crystal	space group	case	method	volume per atom [Å3/atom]	measured
AlSc3YN5	No. 44	-1.2% (010) biaxial strain	MACE-MPA-0 (machine-learned potential)	11.4	-
ordered Hf0.2Ti0.8Se2	No. 164	-	PBE+D3(BJ)	21.2	-
VHfO4	No. 65	uniaxially strained by -1% along [001]	PET-OMat-S (machine-learned potential)	11.5	-
ordered Cu2Sb0.25As0.75	No. 38	-1% (010) biaxial strain	PET-OMAD-S (machine-learned potential)	14.1	-
Pt2P	No. 225	-	DFT-r2SCAN	15.6	-
In3BAs3Bi	Amm2	-	DFT-PBEsol	23.4	-
ReMoS4	No. 160	under 1.5 GPa pressure	optB88-vdW	17.9	-
GdScO3	P3m1	-	DFT-PBEsol	12.4	GdScO3 (Pnma): volume = 12.47 Å³/atom (diffraction)
Fe2CoPt2	I4mm	-	DFT-PBEsol	12.7	-
ordered SnS1.75Se0.25	No. 160	-	PET-MAD-S 1.6 (machine-learned potential)	24.0	-
ordered Ga0.75Al0.25N	No. 215	+1% (001) biaxial strain	PET-OMat-S (machine-learned potential)	11.6	-
Te	Pm-3m	-	DFT (LDA)	30.7	Te (P3121): volume = 33.94 Å³/atom (diffraction)